compound  space group  case  theory  remark  result  experiment
Mg2Hg2Se3S  Pm  -  SevenNet-0 (machine-learned potential)  -  volume 28 Å³/atom  -
Ag8Ge  I4/mmm  -  GGA-PBEsol  -  formation energy 0.0 eV/atom  -
Cd1 Mg3 S4  Pmm2, #25  -  HLE17  -  calculated band gap 3.6 eV  -
Ag1 Co2 Ru2  I4mm, #107  lattice parameters set to Ru2Co2Cu values  r²SCAN  -  density of states within about 0.2 eV of the Fermi level 0.914 states/eV per atom; spin polarisation near the Fermi level -20.49 %; largest spin moment on one atom 1.762 μB  -
tantalum disulphide (TaS2)  P-6m2, #187  -  HSE06+D3(BJ)  -  calculated band gap 0.0 eV  -
SiI3  R-3  -  r2SCAN+D3(BJ)  -  elastic constant C13 2.36 GPa; elastic constant C33 16.23 GPa; elastic constant C44 3.26 GPa; Poisson's ratio (Hill average) 0.228  -
bismuth orthoniobate (BiNbO4)  I4_1/amd, #141  -  HSE  -  calculated smallest direct gap 4.417 eV; hole mass (harmonic mean over directions) 0.612 m_e  BiNbO4 (P-1): band gap = 3.36 eV (powder, diffuse reflectance)
InB2P2Sb  P3m1  -  GGA-PBEsol  without LO-TO splitting  highest zone-center phonon 696 cm-1  -
In2SnGeGa2Se6  Amm2  -  r²SCAN  -  density of states within about 0.4 eV of the Fermi level 0.345 states/eV per atom  -
Br1 Ca4 I1 P2  R-3m, #166  -  PET-MAD-S 1.6 (machine-learned potential)  -  bulk modulus 36 GPa  -
Cu1 Gd1 O1 Se1  P4/nmm, #129  -  HSE  -  magnetic moment 1.8 μB/atom  -
TaNi3AlGa  P4mm  -  r²SCAN  -  formation energy -0.4 eV/atom  -
C18H8B2N4O4  P-1  at 1 GPa  EV93  doubtful  hole mass (harmonic mean over directions) 1.077 m_e  -
hafnium zirconate (HfZrO4)  P-4m2, #115  (001) biaxial strain, ε = +2.4%  PET-OMat-S (machine-learned potential)  -  volume 12 Å³/atom  -
cadmium monoxide (CdO)  Fm-3m, #225  under uniaxial strain of -3% in the [001] direction  SCAN  -  density of states within about 0.2 eV of the Fermi level 0.064 states/eV per atom; energy relative to the unstrained cell 5.761 meV/atom; uniaxial stress, positive in tension -4.853 GPa  -
calcium wolframate (CaWO4)  I4_1/a, #88  -  HSE  -  volume 13 Å³/atom  volume = 13.02 Å³/atom (298 K, diffraction)
Ga2 In1 Se2 Te1  P3m1, #156  -  mBEEF  -  electron effective mass 0.17 m_e  -
C1 I2 La2  P-3m1, #164  lattice parameters set to Y2CI2 values  r2SCAN+D3(BJ)  -  calculated band gap 0.2 eV  -
Ni2CuAl  P2/m  -  EAM (force field)  doubtful: it relaxed to a cell whose proportions differ from the given one's by over 8%  bulk modulus 72 GPa  -
H8 Si1  I-4m2, #119  at 1 GPa  r2SCAN+D3(BJ)  doubtful  electron effective mass 0.72 m_e  -
Co1 Fe3 Pd4  C2/m, #12  -  MACE-MPA-0 (machine-learned potential)  -  lowest optical phonon at the zone centre (negative if imaginary) 89.31 cm⁻¹  -
Ag3 Co1 Sc4  P4/mmm, #123  -  AM05  doubtful: it includes the strain energy of another functional's geometry  formation energy -0.3 eV/atom  -
ZrTi2Pt2NiGe3  P1  P1 order with 56% unlike pairs  GGA-PBEsol  -  calculated band gap 0.8 eV  -
SnZr2S3Se3  R3  -  rev-vdW-DF2  -  formation energy -1.1 eV/atom  -